PBE+rVV10L gives Cu2GaAlTe4 (I-4) a calculated minimum direct energy gap of 0.515 eV. As measured, Cu2GaAlTe4 (alloy, I-42d) has a band gap of 1.45 eV (nanostructure).

r2SCAN+rVV10 predicts that CsRbLi4Br6 (C2/m) has a calculated minimum direct energy gap of 4.790 eV.

PBE gives Mg2Zn2SeTe3 (R3m) a calculated minimum direct energy gap of 1.228 eV.

HSE06@PBE gives SiO2 (P6322) (+1.2% biaxial strain in the (10-10) plane) a calculated minimum direct energy gap of 7.239 eV. Experiment gives unstrained SiO2 (P42/mnm) an optical gap of 8.75 eV (single crystal, 290 K, optical absorption threshold).

HSE06 predicts that K2SnCl6 (Fm-3m) (+1.2% uniaxial strain along [110]) has a calculated minimum direct energy gap of 3.622 eV.

HSE06@PBE predicts that NaInO2 (R-3m) has a calculated minimum direct energy gap of 3.369 eV. When it is measured, the band gap is 3.85 eV (powder, diffuse reflectance).

GW (G0W0@PBE) predicts that alpha-Li3N (+3% biaxial strain in the (10-10) plane) has a calculated minimum direct energy gap of 1.758 eV.

HSE06@PBE gives HfSe2 (P21/c) (-2% biaxial strain in the (100) plane) a calculated minimum direct energy gap of 1.696 eV. In experiments on unstrained HfSe2 (1T, P-3m1), the smallest direct gap is 2.02 eV (reflectivity).

B3LYP predicts that LiCu7O4 (P2/m) has a calculated minimum direct energy gap of 2.739 eV.

PBE0@PBE gives ordered Ga0.2Al0.8P (Imm2) (at 0.5 GPa) a calculated minimum direct energy gap of 2.954 eV.

PBE0 gives ordered Hf0.25Zr0.75O2 (I-42m) (-1.2% biaxial strain in the (001) plane) a calculated minimum direct energy gap of 6.736 eV.

HSE06 predicts that CdZnSSe (P3m1) has a calculated minimum direct energy gap of 1.835 eV. In experiments on Cd0.5Zn0.5S0.5Se0.5 (wurtzite, P63mc), the band gap is 2.43 eV (film, 300 K, optical transmission).

HSEsol gives MgGe2SiO5 (P3m1) (remark: doubtful: the step to a band edge, which was taken from another method's bands, may not hold here) a calculated minimum direct energy gap of 1.255 eV.

r2SCAN gives wurtzite ZnTe (P63mc) (-2% uniaxial strain along [0001]) a calculated minimum direct energy gap of 1.774 eV. In experiments on ZnTe (P63mc), the band gap is 2.3 eV (nanostructure, micro-photoluminescence of single nanowires at room temperature).

HSE06 gives ScNbO4 (Cmmm) (on the lattice of GaNbO4) a calculated minimum direct energy gap of 3.744 eV. In the lab, unstrained ScNbO4 (monoclinic wolframite-type, P2/c) shows a band gap of 4.8 eV (powder, UV-vis diffuse reflectance).

HSE06@PBE gives Ga4TeSe3 (P3m1) (+1% biaxial strain in the (0001) plane) a calculated minimum direct energy gap of 0.829 eV.

HSE06 gives GaSc5N6 (Amm2) (-1.5% biaxial strain in the (001) plane) a calculated minimum direct energy gap of 2.662 eV.

PBEsol predicts that GeSi2N4 (Pm) (+1.2% biaxial strain in the (001) plane) has a calculated minimum direct energy gap of 3.675 eV.

PBE0 gives C5Si (P3m1) (+1.5% biaxial strain in the (0001) plane) a calculated minimum direct energy gap of 5.204 eV.

HSEsol gives ScInO3 (R3c) (+0.5% biaxial strain in the (10-10) plane) a calculated minimum direct energy gap of 4.302 eV.

HSE06 predicts that ordered ZnS0.6Se0.4 (I-4m2) has a calculated minimum direct energy gap of 2.948 eV.

HSE03 predicts that SnZnS2 (Pm) (+2% uniaxial strain along [100]) (remark: doubtful: the step to a band edge, which was taken from another method's bands, may not hold here) has a calculated minimum direct energy gap of 0.491 eV.

PBE gives Pb2HfZrO6 (P4/mmm) (on the lattice of Pb2HfTiO6) a calculated minimum direct energy gap of 2.399 eV.

PBEsol predicts that Hf3SiO8 (Immm) (+1.6% uniaxial strain along [010], other dimensions held) has a calculated minimum direct energy gap of 2.764 eV.